Calculated properties

Crystal  Symmetry  System  measured  Functional  Result
monoclinic molybdenum ditelluride  -  nanosheet, 2 layers  MoTe2 (1T' (monoclinic), P21/m): work function 4.5 eV (film, UPS)  DFT-LDA  work function φ 4.67 eV
ordered Hf0.2Ti0.8N  R-3m, #166  Ta substitutional on Hf, 1 in 4  -  GGA-PBEsol  energy of substitution 1.29 eV
ordered Sn0.5Ge0.5Sb  I-42d, #122  (110) facet, 5.7 Å film  -  DFT-LDA  work function φ 4.59 eV
In6PAs3Sb2  Pmm2, #25  neutral Sb vacancy (site 2 of 2), 24-atom cell  -  DFT-LDA  calculated E_LUMO − E_HOMO 0.000 eV
MgZnSe2  P3m1  -  -  AM05  average volume per atom 24.6 Å³ per atom
ordered Mg0.5Zn0.5O  R3m, #160  (11-20) facet, 8.1 Å film  -  GGA-PBEsol  surface energy γ 1.22 J m-2
In3AlGa2Se6  -  nanosheet  -  PET-MAD-S 1.6 (machine-learned potential)  heat of formation -0.68 eV per atom
TiSi (titanium monosilicide)  -  thin (100)-oriented layer, about 7 Å thick  -  r²SCAN  work function φ 3.88 eV